DFT results

Compound	Space group	System	Theory	Remark	Calculated bandgap [eV]	observed
LuAgTe2	P-3m1	(10-10) surface, 11.1 Å film	HSE06	-	1.45	-
Ti₄C₃As	C2/m, monoclinic	-	PBEsol	-	0.00	-
SrCa2Te3	Immm	(010) surface, 6.4 Å film	r²SCAN	-	2.45	-
rubidium silver chloride Rb₂AgCl₇	C2/m, monoclinic	-	HSE06	-	1.82	-
antiferroelectric sodium cyanide	-	(0 0 1) surface plane, slab thickness = 19.4 Å	HSE06	-	6.08	-
cesium barium iridium hydride CsBaIrH₆	F4̄3m, cubic	(1 1 0) surface plane, slab thickness = 5.8 Å	HSE06	-	3.73	-
rubidium magnesium manganese fluoride Rb₂MgMnF₆	P4/mmm, tetragonal	-	mBEEF	not the ground state	3.74	-
RuIr2Co2	R-3m	-	r²SCAN	-	0.00	-
Ba-Mg-Au compound BaMgAu	P4/nmm, tetragonal	(1 0 1) surface plane, slab thickness = 11.9 Å	HSEsol	-	0.00	-
cesium calcium chloride Cs₂CaCl₄	I4/mmm, tetragonal	-	M06-2X	-	8.23	-
fluorite neptunium dioxide	-	(1 1 0) surface plane, slab thickness = 9.4 Å	r²SCAN	-	0.46	NpO2 (Fm-3m): band gap 2.85 eV (film, 295 K, optical absorption)
Sr₅N₂S₂	C2/m, monoclinic	(0 1 0) surface plane, slab thickness = 7.3 Å	HISS	-	1.65	-